Computed values

We ran HSE on VMo in P4/nmm (4 + 4 superlattice) and found that its computed band gap is 0.00 eV. We ran HSE on BeGaAlSe$_4$ in I$\bar{4}$ (+0.8% biaxial strain in the (001) plane) and found that its computed band gap is 2.72 eV. We ran r2SCAN+SOC on Zn$_5$S$_3$TeSe in P1 and found that its computed band gap is 2.09 eV. When Ti$_6$ZnSb$_2$ in P$\bar{6}$2m is calculated with r²SCAN, the computed band gap is 0.00 eV. When zinc-blende beryllium sulfide (-2% biaxial strain in the (110) plane) is calculated with HSE, the computed band gap is 3.89 eV. Measurements on unstrained BeS (F-43m) find a band gap of 5.5 eV. When Pt3TeS2Se3 in Cm (-1% uniaxial strain along [010]) is calculated with DFT-LDA, the computed band gap is 0.00 eV. We ran r2SCAN0 on magnesium tin nitride in Cm (on the lattice of MgGeN2) and found that its computed band gap is 3.30 eV. When unstrained MgSnN2 (alloy, Fm-3m) is measured, the band gap is 2.3 eV. When ZrTiN$_2$O in C2/m is calculated with r2SCANh, the computed band gap is 1.50 eV. When Si2CN4 in Aea2 is calculated with HSE, the computed band gap is 5.78 eV. We ran rVV10 on Ca$_2$CdI$_6$ in P$\bar{3}$1m and found that its computed band gap is 2.03 eV. We ran WC on MgHfAu2 in Fm-3m (on the lattice of MgHfPd2) and found that its computed band gap is 0.00 eV. When B2 TiRu is calculated with AM05, the computed band gap is 0.00 eV. As measured, TiRu (Pm-3m) has a band gap of 0 eV (B2, a metal, no gap). We ran optB88-vdW on ZrSi$_2$C$_3$ in P3m1 and found that its computed band gap is 0.85 eV. We ran HSE on Pd4NiAu in P4/mmm and found that its computed band gap is 0.00 eV. When MgCd$_2$HgS$_4$ in Pm (+2.4% uniaxial strain along [001]) is calculated with DD-RSH-CAM, the computed band gap is 2.62 eV. When HfNbCGa in P6$_3$mc (on the lattice of HfNbCSn) is calculated with HISS, the computed band gap is 0.00 eV. When Mg$_2$Cd$_4$ZnS$_7$ in R3m (on the lattice of Mg2Cd4ZnSe7) is calculated with HSE, the computed band gap is 2.15 eV. When KZnSb in P6$_3$/mmc is calculated with r²SCAN, the computed band gap is 1.02 eV. When Sr2GeSiN4 in I-4 is calculated with B3PW91, the computed band gap is 5.08 eV. We ran optB88-vdW on Ca$_4$AlAs in P4/mmm and found that its computed band gap is 0.00 eV. When HfTa$_3$P$_2$ in I4mm is calculated with r2SCAN+SOC, the computed band gap is 0.00 eV. When AgAlO2 in Pna21 (+1.2% shear strain between [001] and [010]) is calculated with DD-RSH-CAM, the computed band gap is 3.98 eV. Experimentally, unstrained AgAlO2 (Pna21) has a band gap of 2.83 eV. We ran HSE on YScAu$_2$Ga$_2$ in P$\bar{3}$m1 (on the lattice of YScCu2Ga2) and found that its computed band gap is 0.00 eV. We ran HSE on HfNbPd in P4/nmm (on the lattice of HfNbAg) and found that its computed band gap is 0.00 eV. When NaLiAg2HfS4 in P-42m (+2% biaxial strain in the (001) plane) is calculated with r²SCAN, the computed band gap is 2.14 eV. When Ga$_6$N$_2$PAs$_3$ in P3m1 is calculated with SOGGA11-X, the computed band gap is 1.02 eV. We ran r2SCAN+D3(BJ) on pyrite-type SiN$_2$ (+0.5% uniaxial strain along [110]) and found that its computed band gap is 5.76 eV. We ran HSE on VIr2Rh in P4/mmm and found that its computed band gap is 0.00 eV. We ran DD-r2SCANH on ZrSn2SSe5 in P3m1 and found that its computed band gap is 1.42 eV. We ran r²SCAN on L21 Co$_2$MnGa (+4.5% uniaxial strain along [111]) and found that its computed band gap is 0.00 eV. Measurements on unstrained Co2MnGa (L2_1 full Heusler, Fm-3m) find a band gap of 0 eV (metallic, no gap). We ran HSE12s on chalcopyrite-type zinc silicon phosphide (-1% uniaxial strain along [110]) and found that its computed band gap is 2.04 eV. Experiment gives unstrained ZnSiP2 (chalcopyrite, I-42d) a band gap of 2.17 eV. We ran GGA-PBEsol on WSe$_2$O in P4/mmm and found that its computed band gap is 0.00 eV.